First-principles data

| formula | space group | case | functional | remark | result | lab value |
|---|---|---|---|---|---|---|
| rhombohedral CaSnN2 | R-3m | V(Sn)^0, 28-atom host supercell | DFT-PBEsol | - | theoretical largest energy gap near the Fermi level 1.445 eV; theoretical highest occupied to lowest unoccupied eigenvalue gap 0.000 eV | undoped CaSnN2 (R-3m): band gap = 2.3 eV (UV-vis diffuse reflectance) |
| triclinic Hf3Zr2C3N2 | P1 | V(Hf)^0 (site 3 of 3), supercell size: 30 atoms, reference: pure elements | PET-OMat-S (machine-learned potential) | - | defect formation energy 7.68 eV | - |
| WVS4 | Pmma | sheet, 2 layers | r²SCAN+D3(BJ) | - | average nearest-neighbour interatomic distance 2.359 Å; thickness excluding van der Waals radii 9.083 Å; average interlayer spacing 6.056 Å | - |
| tetragonal HfTi4N5 | I4/mmm | Zr(Hf), sublattice concentration 1/5 | DFT-HSE06 | - | substitution energy E_sub 0.04 eV | - |
| Z-phase TaCrN(100) slab | P4/nmm | 6.0 Å thick film | PBEsol+DMFT | - | largest screened d-shell local moment in the paramagnetic phase 0.818 μ_B; largest unscreened (instantaneous) d-shell local moment 2.244 μ_B; m*/m_band 1.387 | - |
| FeSi-type PdGa | - | Al(Ga), sublattice concentration 1/16 | DFT-PBEsol | - | substitution energy E_sub -0.48 eV | - |
| monoclinic Hf2S2SeTe | Pm | 2D sheet, 2-layer-thick film | r²SCAN+D3(BJ) | - | energy of cleavage 0.33 J/m2 | - |
| monoclinic Sr2HfZrSb4 | P2/m | - | DFT-PBEsol | doubtful | average DOS within approximately ±0.4 eV of the Fermi level 0.263 states/eV per atom | - |
| rhombohedral Zr5C4(10-11) slab | R-3m | 5.7 Å thick film | DFT-r2SCAN | - | average nearest-neighbour interatomic distance 2.149 Å; separation of the film's two opposite outermost atomic planes 4.320 Å; shortest interatomic distance d_min 2.083 Å | - |
| hexagonal Sr6SiSn2(10-10) slab | P-62m | 22.4 Å thick film | DFT-r2SCAN | - | E_surf 0.64 J/m2 | - |
| trigonal Hf3Co2Ga4 | P3 | Ga(Hf)^0, supercell size: 27 atoms, reference: pure elements | DFT-HSE06 | doubtful: it includes the strain energy of another functional's geometry | defect formation energy 1.89 eV | - |
| La2PtNi3As4 | C222 | Ag substituting for Ni (5-fold site), 1 in 9 | DFT-r2SCAN | - | lattice constant a 6.190 Å; b 6.146 Å; c-axis length 9.547 Å; doped-site bond distance d_avg, averaged over the 5 nearest neighbours 2.633 Å; volumetric strain based on volume per atom 2.580 % | - |
| trigonal Ti6N2O | P-31m | - | DFT-PBEsol | - | average DOS within approximately ±0.4 eV of the Fermi level 0.755 states/eV per atom | - |
| rhombohedral Rh2Co5(11-20) slab | R-3m | 6.4 Å thick film | DFT-PBEsol | - | average nearest-neighbour interatomic distance 2.384 Å; separation of the film's two opposite outermost atomic planes 5.129 Å; shortest interatomic distance d_min 2.309 Å | - |
| bixbyite In2O3 | Ia-3 | Be substituting for In (site 2 of 2), 1 in 16 | DFT-PBEsol | - | substitution energy E_sub 1.43 eV | - |
| Sr2AgCu3As4 | C222 | Li substituting for Cu (4-fold site), 1 in 9 | DFT (LDA) | doubtful: it includes the strain energy of another functional's geometry | substitution energy E_sub -1.35 eV | - |